With DFT (PBEsol), we obtain for Ca1 O9 Ru3 Sr2 (P4/mmm) a density of states within about 0.4 eV of the Fermi energy of 0.568 states/eV per atom, a spin polarisation near the Fermi level of 2.96 % and a highest spin moment of any atom of 0.891 μ_B. Calculations on SnGe2SiO8 (C2/m) (+1% biaxial strain in the (001) plane) with PBEsol+D3 yield an electron effective mass of 0.24 m_e. Calculations on Au2 Br3 Cs1 (Cmcm) with DFT (PBE) yield a density ρ of 5.844 g/cm^3, an average nearest-neighbor distance ⟨dNN⟩ of 2.852 angstrom, a lattice constant a of 10.94 angstrom, a length of lattice vector b of 14.09 angstrom, a c-axis lattice parameter of 5.654 angstrom and an avg. 1NN shell distance (Br site) of 2.843 angstrom. Calculations on MgHgO2 (P3m1) with DFT (PBE) yield a ΔEf of -1.33 eV atom⁻¹. With DFT (PBE), we obtain for CuAu-I ordered In0.5Ga0.5As (+1% uniaxial strain along [110]) an atomic volume of 26.9 A^3/atom. Calculations on Ta1 W3 (Ama2) (+2.25% uniaxial strain along [001]) with DFT (PBE) yield a density of states within about 0.2 eV of the Fermi energy of 0.644 states/eV per atom, a strain energy Es of 5.454 meV/atom and a longitudinal stress in uniaxial tension (+) or compression (−) of 4.858 GPa. Calculations on ordered Ca0.5Sr0.5SnO3 (P4/mmm) with MS2 (remark: doubtful) yield a hole eff. mass (directional harmonic avg.) of 1.028 m_e. Calculations on rutile titanium dioxide (+2.25% biaxial strain in the (001) plane, other dimensions held) with DFT (PBE) yield a lowest optical-branch frequency at the BZ center (negative for an imaginary mode) of -169.0 cm-1, an average high-frequency dielectric constant of 7.862 and a static refractive index n(0) averaged over directions of 2.804. In the lab, unstrained TiO2 (rutile, P42/mnm) shows an electronic permittivity of 7.33 (low temperature) and a refractive index of 2.6 (single crystal, at 1000 nm). With DFT (PBEsol), we obtain for Mg1 Te3 Zn2 (Imm2) (+3% biaxial strain in the (001) plane, other dimensions held) a lowest optical-branch frequency at the BZ center (negative for an imaginary mode) of 54.47 cm-1. With DFT (PBE), we obtain for Cd1 O4 Sn1 Zn1 (Pmma) (+0.8% biaxial strain in the (001) plane) a d_max from Sn to its first coordination shell of 2.184 angstrom and an out-of-plane strain normal to (001) of -0.895 %. With r2SCAN meta-GGA, we obtain for NbTi3Si2Ge2 (Pmm2) (-0.8% biaxial strain in the (001) plane) a lattice constant a of 2.914 angstrom, a length of lattice vector b of 8.364 angstrom, a c-axis lattice parameter of 5.119 angstrom, a density ρ of 5.829 g/cm^3, an average nearest-neighbor distance ⟨dNN⟩ of 2.674 angstrom and a minimum first-shell distance around Si of 2.658 angstrom. With DFT (PBE), we obtain for NaLiAl2Se4 (C2221) a theoretical lowest direct bandgap of 2.621 eV. With DFT (PBEsol), we obtain for As2 Se3 V3 (P-62m) (+3% shear strain between [0001] and [1-100]) (remark: not the ground state) a density of states within about 0.2 eV of the Fermi energy of 0.777 states/eV per atom, a spin polarisation near the Fermi level of 39.04 %, a highest spin moment of any atom of 0.944 μ_B, a strain energy Es of 0.864 meV/atom and a shear stress σs of 0.569 GPa. Calculations on cubic BaZrO3 (Pm-3m) (+2.4% uniaxial strain along [001]) with DFT (PBE) yield an atomic volume of 15.3 A^3/atom. Experimentally, unstrained BaZrO3 (Pm-3m) has a volume of 14.73 Å³/atom (diffraction). With DFT (PBE), we obtain for C5 Ge2 Si5 (Pmm2) an atomic volume of 12.5 A^3/atom. Calculations on ordered AlSe0.5S0.5 (Pmn21) (-1.6% uniaxial strain along [100]) with DFT (PBE) yield a strain energy Es of 1.730 meV/atom and a longitudinal stress in uniaxial tension (+) or compression (−) of -1.346 GPa. With PBE+D3(BJ), we obtain for S4 W1 Zr1 (P-6m2) (-1.5% biaxial strain in the (0001) plane) (remark: doubtful: the k-mesh, or the interpolation on it, may be too coarse) a density of states within about 0.2 eV of the Fermi energy of 0.164 states/eV per atom. With DFT (PBE), we obtain for ordered TiS0.5Se0.5Te (P3m1) a density of states within about 0.4 eV of the Fermi energy of 0.448 states/eV per atom. Calculations on Ta2O5 (I4/mmm) with PBEsol0 yield a theoretical lowest direct bandgap of 3.779 eV. As measured, Ta2O5 (Amm2) has a band gap of 4.0 eV (powder, diffuse reflectance). With vdW-DF, we obtain for Pd3PtGe2Ga2 (Pm) a N(EF) of 0.280 states/eV per atom. With DFT (PBE), we obtain for ordered Cd0.5Zn0.5O (Pmc21) (+0.5% uniaxial strain along [100]) an atomic volume of 14.6 A^3/atom. With DFT (PBEsol), we obtain for hexagonal NiSe (P63/mmc) (+1% biaxial strain in the (0001) plane) an atomic volume of 14.9 A^3/atom. In the lab, unstrained NiSe (P63/mmc) shows a volume of 15.51 Å³/atom (diffraction). Calculations on C6 Ta2 W3 Zr1 (Cm) (+1.6% uniaxial strain along [010]) with DFT (PBE) yield an atomic volume of 11.2 A^3/atom. With r²SCAN+rVV10, we obtain for GeSb2Te4 (R3m) (remark: doubtful: it includes the strain energy of another functional's geometry) an energy difference ΔE with respect to the R-3m phase of -123.0 meV/atom.